DFT results

## Cu4PdAl5O10 (R-3m)
r²SCAN results
bulk elastic modulus: 192 GPa

## CdAl2GeP4 (I-4, #82)
r²SCAN results
average volume per atom: 21.4 Å³/atom

## ScTh3P2O3N (Imm2, #44)
r²SCAN results
bulk elastic modulus: 116 GPa

## Pb7C2 (C2/m, #12)
r²SCAN results
crystallographic density D_x: 10.07 g/cm3
energy relative to the most stable decomposition products: 30 meV/atom
cohesive energy E_c: 3.85 eV per atom
electronic density of states at the Fermi level N(E_F): 0.36 per eV per atom

## Ca2MnWO6 (P2_1/c, #14)
r2SCAN+U results
average volume per atom: 12.0 Å³/atom

## In3P2 (Pm, #6)
r2SCAN+rVV10 results
net spin moment: 0.00 μ_B/atom

## Mn (I-43m, #217)
r²SCAN results
largest atomic magnetic moment: 3.93 μ_B
saturation magnetic polarisation J_s: 0.30 T
absolute spin polarisation at the Fermi level: 14 %
experimental value: ordered moment = 0.48 μB (α, for Mn, site III2, noncollinear antiferromagnetic state, Freeman-Watson form factor, neutron diffraction)

## Mg2BeO3 (Pnma, #62)
r²SCAN results
crystallographic density D_x: 3.33 g/cm3
energy relative to the most stable decomposition products: 235 meV/atom
cohesive energy E_c: 5.36 eV per atom

## MgGeO2 (Pca2_1, #29), no spin
r²SCAN results
average volume per atom: 15.6 Å³/atom

## Sb4Te2S (R-3m, #166)
vdW-DF3-opt2 results
average volume per atom: 30.0 Å³/atom

## NiGe2O5 (P-1, #2)
r2SCAN+U results
average volume per atom: 10.1 Å³/atom

## VCr3Ni3 (P-6m2, #187)
r²SCAN results
remark: the magnetic order is undecided
net spin moment: 0.00 μ_B/atom

## CdCr2SeS3 (Imm2)
HSE results
largest atomic magnetic moment: 2.90 μ_B
saturation magnetic polarisation J_s: 0.49 T

## TiVO3 (R-3)
r2SCAN+U results
formation energy per atom: -2.90 eV per atom

## Bi2O3 (P4_2, #77)
r2SCANh results
net spin moment: 0.00 μ_B/atom

## PbCu2O2 (C2/c)
HSE results
calculated minimum vertical gap between the valence and conduction bands: 1.72 eV
experimental value: band gap = 1.7 eV (powder, optical measurement)

## SnOS (Pnma, #62)
r2SCAN+rVV10 results
crystallographic density D_x: 4.93 g/cm3
cohesive energy E_c: 4.20 eV per atom
experimental value: SnOS (phase not stated): density = 5.31 g/cm³ (experimental, not X-ray)

## Al2NbVTe6 (P-1)
r2SCAN+rVV10 results
average volume per atom: 29.8 Å³/atom

## Mn2AuGa (Fm-3m)
r²SCAN results
average volume per atom: 15.7 Å³/atom

## C15 TiFe2 (Fd-3m)
r²SCAN results
bulk elastic modulus: 146 GPa
experimental value: TiFe2 (P63/mmc): bulk modulus = 193 GPa (powder, energy-dispersive XRD in diamond anvil cell)

## Fe3Sn7 (Im-3m)
r²SCAN results
crystallographic density D_x: 7.90 g/cm3
cohesive energy E_c: 3.45 eV per atom
electronic density of states at the Fermi level N(E_F): 0.624 per eV per atom

## Nb3V2Te4 (C2/m, #12)
r²SCAN results
G-modulus: 31 GPa
E-modulus: 78 GPa

## BiSbCl8 (P-1, #2), (001) surface
r2SCAN+rVV10 results
γ_surf: 0.07 J/m²

## Ge3SiTe5 (R-3m, #166)
r2SCAN+rVV10 results
calculated electronic band gap: 0.00 eV

## Mn2NiCu2Al (C2/m, #12)
r²SCAN results
crystallographic density D_x: 6.86 g/cm3
energy relative to the most stable decomposition products: 52 meV/atom
cohesive energy E_c: 3.98 eV per atom
electronic density of states at the Fermi level N(E_F): 0.55 per eV per atom

## MgGeO3 (C2/m, #12)
r²SCAN results
bulk elastic modulus: 120 GPa
experimental value: MgGeO3 (ilmenite, R-3): bulk modulus = 195 GPa (powder, isothermal, diamond anvil cell XRD)

## Ti5Mn4 (I4/mmm, #139)
r²SCAN results
net spin moment: 0.16 μ_B/atom

## BaRuF5 (P2_1/c, #14)
r²SCAN results
remark: the magnetic order is undecided
largest atomic magnetic moment: 0.62 μ_B
saturation magnetic polarisation J_s: 0.00 T

## CsClO4 (P4/n, #85)
r²SCAN results
energy relative to the most stable decomposition products: 31 meV/atom

## Mo2B2O9 (Pm, #6)
HSE results
calculated minimum vertical gap between the valence and conduction bands: 3.40 eV

## FrNdZnPo3 (Cmcm)
r2SCAN+rVV10 results
crystallographic density D_x: 7.34 g/cm3

## NiZrSe5 (P2_1/m, #11)
r2SCAN+rVV10 results
formation energy per atom: -0.82 eV per atom